- orthorhombic O3 Sr1 Ti1 [Amm2, orthorhombic]: GGA-PBEsol mean electronic relative permittivity 6.243, long-wavelength refractive index (mean over directions) 2.499; vs experiment: O3 Sr1 Ti1 (Pm-3m): electronic permittivity 6.1 (from refractive index squared), refractive index 2.49 (average index)
- monoclinic Mo4 Se5 Te3 [Pm, monoclinic], -1.5% biaxial strain in (001), no Poisson relaxation: PBE+D3(BJ) (remark: doubtful) mean electronic relative permittivity 16.09, long-wavelength refractive index (mean over directions) 4.011
- rock-salt LiCl [Fm-3m], +2% biaxial strain in the (111) plane: LDA mean electronic relative permittivity 3.148, long-wavelength refractive index (mean over directions) 1.774, birefringence (extraordinary less ordinary index) -0.003; vs experiment: unstrained LiCl (NaCl type, Fm-3m): electronic permittivity 2.7 (infrared reflectivity oscillator fit), refractive index 1.662 (at 589 nm, 291 K)
- Be2LuN2Cl [P-6m2]: GGA-PBE mean electronic relative permittivity 6.162, long-wavelength refractive index (mean over directions) 2.482
- cubic Al1 N4 Sc3 [P-43m, cubic]: LDA mean electronic relative permittivity 6.354, long-wavelength refractive index (mean over directions) 2.521, birefringence (extraordinary less ordinary index) 0.000
- zincblende ZnTe: GGA-PBEsol (remark: doubtful) mean electronic relative permittivity 9.123, long-wavelength refractive index (mean over directions) 3.021; vs experiment: electronic permittivity 7.28, refractive index 2.93 (cubic, point group -43m, single crystal, at 690 nm)
- wurtzite ZnSe: GGA-PBEsol (remark: doubtful) mean electronic relative permittivity 7.243; vs experiment: ZnSe (cubic, F-43m): electronic permittivity 5.9
- Sc5InN6 [C2/m]: GGA-PBEsol (remark: doubtful) mean electronic relative permittivity 10.47, long-wavelength refractive index (mean over directions) 3.236
- orthorhombic As1 Ca1 I1 Mg1 [Pmm2, orthorhombic]: GGA-PBEsol (remark: doubtful) mean electronic relative permittivity 5.472, long-wavelength refractive index (mean over directions) 2.339
- CaMg2PBi [P3m1]: GGA-PBEsol (remark: doubtful) mean electronic relative permittivity 11.08
- Y2ScInN4 [Cm], +1% biaxial strain in the (001) plane: GGA-PBEsol (remark: doubtful) mean electronic relative permittivity 9.597, long-wavelength refractive index (mean over directions) 3.098
- Na2Cd3Te4 [P-43m]: GGA-PBEsol (remark: doubtful) mean electronic relative permittivity 7.484
- orthorhombic Mg5 Se6 Zn1 [Cmmm, orthorhombic]: GGA-PBEsol (remark: doubtful) mean electronic relative permittivity 7.848, long-wavelength refractive index (mean over directions) 2.801
- hexagonal Na1 P1 Sn1 [P6<sub>3</sub>mc, hexagonal], +1% (10-10) biaxial strain: GGA-PBE (remark: doubtful) mean electronic relative permittivity 10.54, long-wavelength refractive index (mean over directions) 3.246
- cubic N4 Zr3 [I-43d, cubic]: LDA mean electronic relative permittivity 7.345
- w-AlN, +1.6% (10-10) biaxial strain: LDA mean electronic relative permittivity 4.580; vs experiment: unstrained AlN (P63mc): electronic permittivity 4.6